When cubic Laves phase Cr2Nb (+1.5% equibiaxial strain in (001)) is calculated with LDA, the cell volume per atom is 13.4 Å3/atom. Experimentally, unstrained Cr2Nb (Fd-3m) has a volume of 14.13 Å³/atom (diffraction).
We ran HSE on CdZn3O4 [R-3m] and found that its cell volume per atom is 10.5 Å3/atom.
When In4Sb3P [Cm] is calculated with GGA-PBEsol, the Debye temperature from elastic constants is 205.5 K.
We ran GGA-PBEsol on tetragonal I2Li4O [I4/mmm] (remark: doubtful) and found that its directional harmonic mean hole mass ⟨1/m_h*⟩⁻¹ is 1.070 m₀.
We ran HSE03 on ZrTi2ZnIn2 [I4/mmm] and found that its near-Fermi-level density of states (DOS, window half-width ≈ 0.4 eV) is 0.677 states/eV per atom and its mixing enthalpy with respect to P4/mmm Zr3ZnIn2 and P4/mmm Ti3ZnIn2 is 8.593 meV atom⁻¹.
When CInTi2 MAX phase (+3.6% equibiaxial strain in (10-10)) is calculated with r²SCAN, the calculated bandgap is 0.00 eV. Experimentally, unstrained CInTi2 (P63/mmc) has a band gap of 0 eV (a metal, no gap).
We ran GGA-PBEsol on Si3Ge7 [R3m] and found that its lowest optical phonon frequency at Γ (imaginary shown as negative) is 47.83 1/cm.
We ran r²SCAN+D3(BJ) on tetragonal zirconium tin oxide ZrSnO4 [I41/a] and found that its average ε_∞ is 4.783, its mean long-wavelength refractive index is 2.187 and its optical anisotropy Δn (n_e − n_o) is -0.084.
We ran HSE on hexagonal GeHf2N [P63/mmc] and found that its cell volume per atom is 15.2 Å3/atom.
We ran PET-OMat-S (machine-learned potential) on trigonal As2Ga2InSb [P3m1] (remark: without LO-TO splitting) and found that its highest optical phonon frequency at Γ is 233 1/cm.
We ran N12 on cubic nickel aluminum germanide NiAlGe [F-43m] (remark: without LO-TO splitting) and found that its highest optical phonon frequency at Γ is 296 1/cm.
When Y2NBi [P4/nmm] is calculated with HSE, the lowest optical phonon frequency at Γ (imaginary shown as negative) is 51.11 1/cm.
We ran HISS+SOC on cubic intermetallic SrPt4In [F-43m] and found that its near-Fermi-level density of states (DOS, window half-width ≈ 0.2 eV) is 0.294 states/eV per atom.
We ran GW (G0W0 from HSE06) on monoclinic ClHfS2Tl [P21/m] (under uniaxial strain of +3% in the [010] direction) and found that its calculated direct band gap is 2.754 eV.
We ran r²SCAN+SOC on monoclinic AsGaIn3PSb2 [Cm] and found that its cell volume per atom is 29.4 Å3/atom.
When orthorhombic GeO4Ti [Cmmm] (P = 5 GPa) is calculated with GGA-PBEsol, the lowest optical phonon frequency at Γ (imaginary shown as negative) is 128.0 1/cm.
We ran r²SCAN on SrCaBr2 [R-3m] and found that its cell volume per atom is 40.4 Å3/atom.
When trigonal ordered ZnSe0.5Te0.5 [P3m1] is calculated with r²SCAN, the cell volume per atom is 25.6 Å3/atom.
We ran r²SCAN on orthorhombic niobium vanadium boride Nb2VB4 [Immm] and found that its cell volume per atom is 9.9 Å3/atom.
When Ag2CdSiTe4 [I-42m] is calculated with SCAN+rVV10, the directional harmonic mean hole mass ⟨1/m_h*⟩⁻¹ is 0.157 m₀.
When tetragonal rubidium aluminum oxide RbAlO2 [I-42d] is calculated with GGA-PBEsol, the m_e* is 0.37 m₀.
When cubic CaSiO3 perovskite [Pm-3m] is calculated with r²SCAN, the lattice constant a is 3.571 Å, the volumetric mass density is 4.236 g/cc and the mean nearest-neighbour distance is 1.933 Å. Experiment gives CaSiO3 (Pm-3m) a density of 4.258 g/cm³ (cubic perovskite, high-pressure phase, zero-pressure value from Birch-Murnaghan fit, diamond-anvil X-ray diffraction).
When rhombohedral Al2B5N6P [R3m] (-1.5% equibiaxial strain in (0001)) is calculated with r²SCAN, the lowest optical phonon frequency at Γ (imaginary shown as negative) is 112.0 1/cm.
We ran r²SCAN on trigonal scandium indium nitride ScIn2N3 [P-3m1] and found that its E_f is -0.69 eV per atom.
When monoclinic C2ClFLa2P4 [Pm] is calculated with r²SCAN, the first-shell ⟨d⟩ at the P site is 1.637 Å.
We ran HSE on trigonal intermetallic AuIn2SnBi [P3m1] and found that its cell volume per atom is 27.3 Å3/atom.
When CaAg2TiS4 [I-4] is calculated with MACE-MPA-0 (machine-learned potential), the elastic tensor component C44 is 10.97 GPa, the ν_H is 0.402, the longitudinal wave velocity of the polycrystalline aggregate is 4.033 km/s, the transverse elastic wave velocity in the polycrystal is 1.635 km/s and the Debye temperature from elastic constants is 187.4 K.
When cubic AgCl6CsFrGa [F-43m] is calculated with r²SCAN, the static ε_r is 9.7.
We ran GGA-PBEsol on tetragonal magnesium cadmium zinc telluride MgCd2ZnTe4 [P-42m] and found that its m_e* is 0.09 m₀.
We ran r²SCAN on tetragonal intermetallic WNi4 [I4/mmm] (keeping the WRh4 lattice) (remark: without LO-TO splitting) and found that its highest optical phonon frequency at Γ is 160 1/cm.
We ran HSE03 on Ba4SSe3 [P4/mmm] and found that its Debye temperature from elastic constants is 221.7 K.
When cubic intermetallic Ca2PdCu [Fm-3m] is calculated with HSE, the cell volume per atom is 22.8 Å3/atom.